First-principles data

According to PET-OMat-S (machine-learned potential), B2 RuZr (Pm-3m) (P = 2 GPa) has a mean atomic volume of 17 Å³ per atom. Measurements on RuZr (Pm-3m) at ambient pressure find a volume of 17.16 Å³/atom (diffraction). According to PET-OMAD-S+D3(BJ) (machine-learned potential), B1 zinc monoxide has a mean atomic volume of 10 Å³ per atom. When ZnO (P63mc) is measured, the volume is 11.90 Å³/atom (293 K, diffraction). At the PET-OMAD-S (machine-learned potential) level, zinc-blende cadmium(II) telluride (F-43m) shows a mean atomic volume of 34 Å³ per atom. Experimentally, it has a volume of 34.01 Å³/atom (diffraction). At the PBEsol level, Mg3CdAg4 (Im-3m) shows a mean atomic volume of 18 Å³ per atom.